Computed values

hybrid DFT (HSE06) run on zirconium oxysulfide in Pnma, no. 62 finished: computed direct band gap = 2.76 eV, mass density = 5.27 g cm⁻³, E_hull (compound itself excluded from the hull) = 131 meV atom⁻¹; vs measured: ZrOS (cubic, P213): density 4.87 g/cm³
hybrid DFT (HSE06) run on ScAsSe2S in Pnma, no. 62 finished: computed direct band gap = 1.39 eV
r²SCANh run on 2H-silicon carbide in P63mc, no. 186 finished: computed direct band gap = 5.13 eV, mass density = 3.24 g cm⁻³, E_hull (compound itself excluded from the hull) = -312 meV atom⁻¹; vs measured: density 3.2 g/cm³ (2H wurtzite, single crystal, X-ray density, X-ray diffraction); SiC (3C, F-43m): smallest direct gap 6.0 eV (298 K)
hybrid DFT (HSE06) run on Al2SnO5 in P2/m finished: computed direct band gap = 5.25 eV, bandgap calculated with spin–orbit coupling (SOC) = 4.82 eV
r²SCANh run on CdTiO3 in Pmc21 finished: computed direct band gap = 3.70 eV, bandgap calculated with spin–orbit coupling (SOC) = 3.70 eV, mass density = 6.33 g cm⁻³, E_hull (compound itself excluded from the hull) = 27 meV atom⁻¹; vs measured: CdTiO3 (orthorhombic, Pnma): density 6.5 g/cm³ (298 K); CdTiO3 (phase not stated): band gap 2.8 eV; CdTiO3 (Pnma): band gap 2.8 eV (powder, diffuse reflectance)
hybrid DFT (HSE06) run on tetragonal bismuth oxide iodide in P4/nmm, no. 129 finished: computed direct band gap = 2.64 eV; vs measured: smallest direct gap 1.94 eV (298 K, optical absorption)
hybrid DFT (HSE06) run on Be2Li3NaF8 in Pmma, no. 51 finished: computed direct band gap = 10.06 eV
hybrid DFT (HSE06) run on WHfCu5LiTe8 in Imm2, no. 44 finished: computed direct band gap = 1.32 eV, mass density = 6.25 g cm⁻³